Calculated properties

Task: estimate the PBE result for cubic indium germanate.
Answer: volume 11 Å³ per atom
When In2Ge2O7 (C2/m) is measured, the volume is 12.54 Å³/atom (diffraction).

Task: estimate the r2SCAN+D3(BJ) result for Al5NP3As (Imm2).
Answer: volume 18 Å³ per atom

Q: What does r2SCAN give for TaMo3N4 (P2/m)?
A: The volume is 10 Å³ per atom.

Task: estimate the PBE result for Nd4FeHg (F-43m).
Answer: volume 28 Å³ per atom

Q: What does vdW-DF give for ordered SnS0.25Se0.75 (P4/mmm)?
A: The volume is 30 Å³ per atom.

Q: What does SevenNet-0 (machine-learned potential) give for Sc2InGaO6 (R32) (R32 configuration, 100% heteroatomic pairs)?
A: The volume is 12 Å³ per atom.

Q: What does PET-MAD-S 1.6 (machine-learned potential) give for ScVPSb (P63mc) (under 20 GPa)?
A: The volume is 16 Å³ per atom.

Q: What does AM05 give for ZnI2O6 (P21) (+1.5% isotropic strain within the (001) plane) (remark: doubtful: it relaxed to a cell whose proportions differ from the given one's by over 8%)?
A: The volume is 14 Å³ per atom.